Computed values

Calculations on Ta2NbI7 in I4/mmm with r2SCAN+rVV10 yield a volume of 34.9 Å3/atom.
With rev-vdW-DF2, we obtain for bismoclite (bismuth oxychloride) a volume of 18.9 Å3/atom. In experiments on BiOCl (P4/nmm), the volume is 18.49 Å³/atom (293 K, diffraction).
Calculations on LiCuS in P4/nmm with HSEsol yield a volume of 13.7 Å3/atom.
Calculations on Mg2ZnS3 in C2/m with r2SCAN+rVV10 yield a volume of 17.0 Å3/atom.
Calculations on ZrGe2 in Cmcm with DFT-r2SCAN yield a volume of 18.3 Å3/atom. Experiment gives ZrGe2 (Cmcm) a volume of 17.78 Å³/atom (diffraction).
Calculations on CaZr2OsCu2 in P-3m1 with DFT-r2SCAN yield a volume of 19.0 Å3/atom.
With r2SCAN+rVV10, we obtain for ordered Cs0.5Na0.5LaO2 in P2/m a volume of 19.3 Å3/atom.
Calculations on zinc diphosphide in Pna2_1 with HSEsol yield a volume of 19.4 Å3/atom. In experiments on ZnP2 (P43212), the volume is 19.82 Å³/atom (diffraction).